DFT results

HfI4 (P2/c) | PET-OMAD-S+D3(BJ) (machine-learned potential) (remark: without LO-TO splitting) | highest optical phonon frequency at Γ: 187 cm^-1
GeSi5 (P3m1), at 1 GPa | GFN1-xTB (tight binding) (remark: without LO-TO splitting) | highest optical phonon frequency at Γ: 455 cm^-1
WSnS2Se2 (P3m1) | r2SCAN+rVV10 (remark: without LO-TO splitting) | highest optical phonon frequency at Γ: 365 cm^-1
PtMoSe4 (C2/m) | GFN1-xTB (tight binding) (remark: doubtful: it relaxed to a cell whose proportions differ from the given one's by over 8%; without LO-TO splitting) | highest optical phonon frequency at Γ: 207 cm^-1
tungsten disulfide (WS2) (P63/mmc), (0001) biaxial strain, ε = -1.5% | PBE+D3(BJ) (remark: without LO-TO splitting) | highest optical phonon frequency at Γ: 445 cm^-1; vs observed: unstrained WS2 (P63/mmc): highest zone-centre phonon 438.3 cm⁻¹ (powder, 300 K, infrared reflectance)
HgCdS2 (P3m1), (10-10) biaxial strain, ε = +0.8% | Stillinger-Weber (force field) (remark: without LO-TO splitting) | highest optical phonon frequency at Γ: 367 cm^-1
yttrium platinum bismuthide (YPtBi) (F-43m) | revPBE (remark: without LO-TO splitting) | highest optical phonon frequency at Γ: 151 cm^-1
MoWS4, 2D form | MACE-MPA-0 (machine-learned potential) (remark: without LO-TO splitting) | highest optical phonon frequency at Γ: 443 cm^-1
Al4PAs3 (P-4m2) | DFT-PBEsol (remark: without LO-TO splitting) | highest optical phonon frequency at Γ: 426 cm^-1
δ-WN (P-6m2), -0.75% uniaxial strain along [11-20] | DFT-PBE (remark: without LO-TO splitting) | highest optical phonon frequency at Γ: 461 cm^-1
CoCu3 (P4/mmm) | PET-OMat-S (machine-learned potential) (remark: without LO-TO splitting) | highest optical phonon frequency at Γ: 265 cm^-1
PtSn3S7Se (R3m), +1% axial strain along [0001] at fixed cross-section | DFT-PBEsol (remark: without LO-TO splitting) | highest optical phonon frequency at Γ: 334 cm^-1
rock-salt tantalum carbide | rSCAN (remark: without LO-TO splitting) | highest optical phonon frequency at Γ: 549 cm^-1
HgY (Pm-3m), +2% biaxial (001) strain at constant perpendicular cell length | PET-OMat-S (machine-learned potential) (remark: without LO-TO splitting) | highest optical phonon frequency at Γ: 80 cm^-1
Al2ScLaO6 (I-42m) | MACE-MPA-0 (machine-learned potential) (remark: without LO-TO splitting) | highest optical phonon frequency at Γ: 748 cm^-1
Sn2PbSe3 (P-3m1), under uniaxial strain of -3% in the [0001] direction | DFT-PBEsol (remark: without LO-TO splitting) | highest optical phonon frequency at Γ: 157 cm^-1
AlGa2N3 (P3m1) | DFT-PBE (remark: without LO-TO splitting) | highest optical phonon frequency at Γ: 728 cm^-1
Pb2SSe (R-3m), (0001) biaxial strain, ε = +0.5% | PET-MAD-S 1.6 (machine-learned potential) (remark: without LO-TO splitting) | highest optical phonon frequency at Γ: 188 cm^-1
MgSrSe2 (R-3m), (0001) biaxial strain, ε = -0.75% | DFT-PBEsol (remark: without LO-TO splitting) | highest optical phonon frequency at Γ: 256 cm^-1
tungsten trioxide (WO3) (Cmcm), shear strain of +1.5% between the [001] and [100] directions | DFT-PBE (remark: without LO-TO splitting) | highest optical phonon frequency at Γ: 968 cm^-1
Zr10Ge7 (P-31m) | PET-OMat-S (machine-learned potential) (remark: without LO-TO splitting) | highest optical phonon frequency at Γ: 268 cm^-1
HfTaO4 (Cmmm) | MACE-MPA-0 (machine-learned potential) (remark: without LO-TO splitting) | highest optical phonon frequency at Γ: 602 cm^-1
ZrFeO3 (R-3) | SevenNet-0 (machine-learned potential) (remark: not the ground state; without LO-TO splitting) | highest optical phonon frequency at Γ: 573 cm^-1
SnTiCa2O6 (I4/m) | MACE-MPA-0 (machine-learned potential) (remark: without LO-TO splitting) | highest optical phonon frequency at Γ: 770 cm^-1
Pd4SiGe3 (Pm) | SevenNet-l3i5 (machine-learned potential) (remark: without LO-TO splitting) | highest optical phonon frequency at Γ: 305 cm^-1
Ta2YScO8 (C2) | DFT-PBE (remark: without LO-TO splitting) | highest optical phonon frequency at Γ: 789 cm^-1
chalcopyrite zinc germanium arsenide, under uniaxial strain of -3% in the [001] direction | BLYP (remark: without LO-TO splitting) | highest optical phonon frequency at Γ: 247 cm^-1; vs observed: unstrained ZnGeAs2 (I-42d): highest zone-centre phonon 276 cm⁻¹ (room-temperature micro-Raman)
KTiHf2O6 (Fm-3m) | MACE-MPA-0 (machine-learned potential) (remark: without LO-TO splitting) | highest optical phonon frequency at Γ: 874 cm^-1
AlSc4N5 (Immm) | DFT-PBEsol (remark: without LO-TO splitting) | highest optical phonon frequency at Γ: 690 cm^-1
W2CdBaO8 (I-4) | PET-MAD-S 1.6 (machine-learned potential) (remark: without LO-TO splitting) | highest optical phonon frequency at Γ: 955 cm^-1
MoSSe, 2D form | PET-OMAD-S (machine-learned potential) (remark: without LO-TO splitting) | highest optical phonon frequency at Γ: 394 cm^-1
B1 indium nitride | DFT (LDA) (remark: without LO-TO splitting) | highest optical phonon frequency at Γ: 286 cm^-1; vs observed: InN (F-43m): highest zone-centre phonon 457 cm⁻¹ (film, Raman scattering)